ordered Cd$_{0.6}$Hg$_{0.4}$S$_{0.2}$Se$_{0.8}$ (#160) by PET-MAD-S 1.6 (machine-learned potential) → volume 28.5 Å³/atom
Zr$_{3}$O (#182), 10 GPa by r²SCAN → volume 16.9 Å³/atom [experimental value: Zr3O (R-3c) at ambient pressure: volume = 17.83 Å³/atom (diffraction)]
La3B2C2N2 (C2/m), -1% biaxial strain in the (100) plane by CHGNet 0.3.0 (machine-learned potential) → volume 15.9 Å³/atom
wurtzite Si$_{0.5}$Ge$_{0.5}$ (#186) by GGA-PBEsol → volume 21.2 Å³/atom
CrGaF$_{6}$ (#148) by r²SCAN → volume 11.6 Å³/atom
Cu$_{5}$Al$_{6}$ (#71) by HSE → volume 13.9 Å³/atom
NbMoGa$_{6}$ (#123) by MACE-MPA-0 (machine-learned potential) → volume 15.4 Å³/atom
ScMnGa (#129) by r²SCAN (remark: doubtful) → volume 18.1 Å³/atom